First-principles data

C10H10AuN2Te8 (P-1) / rVV10 / volume: 18 Å³/atom
FeV2 (P-3m1) / SevenNet-l3i5 (machine-learned potential) / volume: 12 Å³/atom
HfPt3S4Se4 (P3m1), at 1 GPa / r2SCAN+D3(BJ) / volume: 20 Å³/atom
CGe4Si4Sn (I-4m2) / MACE-MPA-0 (machine-learned potential) / volume: 20 Å³/atom
CO2 (carbon dioxide) (Fm-3m) / rVV10 / volume: 8 Å³/atom; vs measured: CO2 (Pa-3): volume = 14.82 Å³/atom (150 K, diffraction)
LiBeP (P63/mmc) / MACE-MPA-0 (machine-learned potential) / volume: 15 Å³/atom; vs measured: LiBeP (P4/nmm): volume = 13.15 Å³/atom (diffraction)
C5H8F4N2O (C2/c) / rVV10 / volume: 9 Å³/atom; vs measured: volume = 9.04 Å³/atom (93 K, diffraction)
C12H7NO3 (P-1) / HSE06+D3 / volume: 10 Å³/atom; vs measured: volume = 10.20 Å³/atom (293 K, diffraction)
β-mercury sulfide, -1.2% strain applied along the [111] axis / Stillinger-Weber (force field) / volume: 25 Å³/atom; vs measured: unstrained HgS (F-43m): volume = 25.05 Å³/atom (diffraction)
CH7N7O4 (Pc) / r2SCAN+D3(BJ) / volume: 9 Å³/atom; vs measured: volume = 9.59 Å³/atom (293 K, diffraction)
Ag4Al5Ni (P3m1) / GGA-PBEsol / volume: 15 Å³/atom
CsKSb2Zn2 (P-3m1) / PBEsol+D3 / volume: 32 Å³/atom